When Sc2SiBSe [R3m] is calculated with GGA-PBEsol, the volume per atom is 15.4 Å3/atom.
When Ra2Pd2Au [Cmcm] is calculated with r²SCAN, the volume per atom is 30.4 Å3/atom.
When Cs4Pd [P4/mcc] is calculated with r2SCAN+rVV10, the volume per atom is 72.7 Å3/atom.
We ran r2SCAN+rVV10 on BiSbTe4 [Cm] and found that its volume per atom is 34.6 Å3/atom.
We ran HSE on CdBe5Se6 [P-4m2] and found that its volume per atom is 18.7 Å3/atom.
When LiGa2SnSb [R3m] is calculated with r2SCAN+rVV10, the volume per atom is 24.2 Å3/atom.
Measurements on K2Te2 (P63/mmc) find a volume of 42.70 Å³/atom (diffraction). We ran r2SCAN+rVV10 on K2Te2 [Pbam] and found that its volume per atom is 34.9 Å3/atom.
In experiments on Zn2(SeO3)F2 (Pnma), the volume is 12.00 Å³/atom (153 K, diffraction). When Zn2(SeO3)F2 [Pnma] is calculated with HSE, the volume per atom is 12.3 Å3/atom.
We ran r2SCAN+rVV10 on Cs2H [Pbcn] and found that its volume per atom is 47.4 Å3/atom.
When Ca7YPd8 [Pm-3m] is calculated with r²SCAN, the volume per atom is 21.5 Å3/atom.
We ran r²SCAN on ZnSn2Cl6 [C2/c] and found that its volume per atom is 28.3 Å3/atom.
We ran r²SCAN on LaBiTeO6 [P212121] and found that its volume per atom is 14.9 Å3/atom.
We ran r²SCAN on ordered Ga0.5Al1.5Se3 [P3] and found that its volume per atom is 32.8 Å3/atom.
We ran r²SCAN on YTcRu [Imma] and found that its volume per atom is 18.0 Å3/atom.
When PdBi4 [P4/mmm] is calculated with r2SCAN+rVV10, the volume per atom is 28.4 Å3/atom.
We ran r2SCAN+rVV10 on Hg2W3MoSe8 [P-3m1] and found that its volume per atom is 21.8 Å3/atom.